{"compound": "BiTh2N2 (bismuth thorium nitride)", "space_group": "I4/mmm, no. 139", "method": "DFT (r2SCAN)", "theoretical band gap Eg [eV]": 0.00}
{"compound": "NaLaTe2 (sodium lanthanum telluride)", "space_group": "R-3m, no. 166", "method": "hybrid DFT (HSE06)", "theoretical band gap Eg [eV]": 2.08}
{"compound": "LiPt3B (lithium platinum boride)", "space_group": "P-62m, no. 189", "method": "DFT (r2SCAN)", "theoretical band gap Eg [eV]": 0.00}
{"compound": "Cu3FeSe4 (copper iron selenide)", "space_group": "P-43m, no. 215", "method": "DFT (r2SCAN)", "theoretical band gap Eg [eV]": 0.00}
{"compound": "Nb5Ge3B", "space_group": "P63/mcm, no. 193", "method": "DFT (r2SCAN)", "theoretical band gap Eg [eV]": 0.00}
{"compound": "Sr3AlP3 (strontium aluminum phosphide)", "space_group": "Cmce, no. 64", "method": "hybrid DFT (HSE06)", "theoretical band gap Eg [eV]": 1.81}
{"compound": "LiNiP (lithium nickel phosphide)", "space_group": "P4/nmm, no. 129", "method": "r²SCAN+rVV10", "theoretical band gap Eg [eV]": 0.00}
{"compound": "rock-salt MnO", "space_group": "Fm-3m", "experiment": "band gap = 3.7 eV", "method": "r²SCANh", "theoretical band gap Eg [eV]": 2.73}
{"compound": "2H-AuAlO2", "space_group": "P63/mmc", "method": "DFT (r2SCAN)", "theoretical band gap Eg [eV]": 0.99}
{"compound": "Li11Ta3O12F2", "space_group": "C2/m, no. 12", "method": "r²SCAN+rVV10", "theoretical band gap Eg [eV]": 4.16}
{"compound": "PbSn(BO3)2", "space_group": "R-3", "method": "hybrid DFT (HSE06)", "theoretical band gap Eg [eV]": 4.90}
{"compound": "Ti2ON2", "space_group": "C2/c, no. 15", "method": "DFT (r2SCAN)", "theoretical band gap Eg [eV]": 1.34}
{"compound": "TiGe2N4", "space_group": "P-3m1, no. 164", "method": "DD-r²SCANH with spin-orbit coupling", "theoretical band gap Eg [eV]": 1.99}
{"compound": "defect chalcopyrite CdGa2S4", "space_group": "I-4", "experiment": "band gap = 3.44 eV", "method": "DFT (r2SCAN)", "theoretical band gap Eg [eV]": 2.72}
{"compound": "BaHCl", "space_group": "P4/nmm", "method": "hybrid DFT (HSE06)", "theoretical band gap Eg [eV]": 4.52}
{"compound": "hexagonal potassium lithium sulfate", "method": "hybrid DFT (HSE06)", "theoretical band gap Eg [eV]": 7.28}
{"compound": "WMo2Fe2P5 (tungsten molybdenum iron phosphide)", "space_group": "P-6m2, no. 187", "method": "DFT (r2SCAN)", "theoretical band gap Eg [eV]": 0.00}
{"compound": "Ba2CaC6O6N6", "space_group": "R-3", "method": "DFT (r2SCAN)", "theoretical band gap Eg [eV]": 5.08}
{"compound": "Pb2I3Br", "space_group": "P3m1, no. 156", "method": "hybrid DFT (HSE06)", "theoretical band gap Eg [eV]": 2.95}
{"compound": "CsCl-type LaZn", "space_group": "Pm-3m, no. 221", "experiment": "band gap = 0 eV (B2, a metal, no gap)", "method": "DFT (PBE)", "theoretical band gap Eg [eV]": 0.00}
{"compound": "lithium lead iodide (LiPbI3)", "space_group": "P3m1, no. 156", "method": "hybrid DFT (HSE06)", "theoretical band gap Eg [eV]": 2.75}
{"compound": "TlSmSe2 (thallium samarium selenide)", "space_group": "R-3m, no. 166", "method": "hybrid DFT (HSE06)", "remark": "4f levels left out", "theoretical band gap Eg [eV]": 1.67}
{"compound": "NaSb2F7", "space_group": "C2, no. 5", "method": "GW (G₀W₀@r²SCAN)", "theoretical band gap Eg [eV]": 7.52}
{"compound": "B2AsP", "space_group": "Pna21, no. 33", "method": "hybrid DFT (HSE06)", "theoretical band gap Eg [eV]": 1.82}
{"compound": "magnesium boron nitride (Mg3BN3)", "space_group": "P63/m, no. 176", "method": "r²SCAN+rVV10", "theoretical band gap Eg [eV]": 2.58}
{"compound": "(H3O)Br", "space_group": "R3m, no. 160", "method": "evGW0", "theoretical band gap Eg [eV]": 7.84}
{"compound": "GdZnGa intermetallic", "space_group": "P-6m2, no. 187", "method": "DFT (r2SCAN)", "theoretical band gap Eg [eV]": 0.00}
{"compound": "InGaS3", "space_group": "Cmc21", "experiment": "InGaS3 (P61): band gap = 2.73 eV (imaging spectroscopic ellipsometry)", "method": "hybrid DFT (HSE06)", "theoretical band gap Eg [eV]": 2.77}
{"compound": "ScHfNi2Pb2 intermetallic", "space_group": "P-4m2, no. 115", "method": "DFT (r2SCAN)", "theoretical band gap Eg [eV]": 0.00}
{"compound": "NaAlGe2O6", "space_group": "P21, no. 4", "method": "DFT (r2SCAN)", "theoretical band gap Eg [eV]": 4.24}
{"compound": "chalcopyrite zinc silicon phosphide", "space_group": "I-42d, no. 122", "experiment": "band gap = 2.15 eV (chalcopyrite, single crystal, 77 K, pseudodirect, lowest of three valence bands, polarized optical absorption)", "method": "hybrid DFT (HSE06)", "theoretical band gap Eg [eV]": 2.00}
{"compound": "KLiO (potassium lithium oxide)", "space_group": "P4/nmm, no. 129", "method": "HSE06+D3", "theoretical band gap Eg [eV]": 5.62}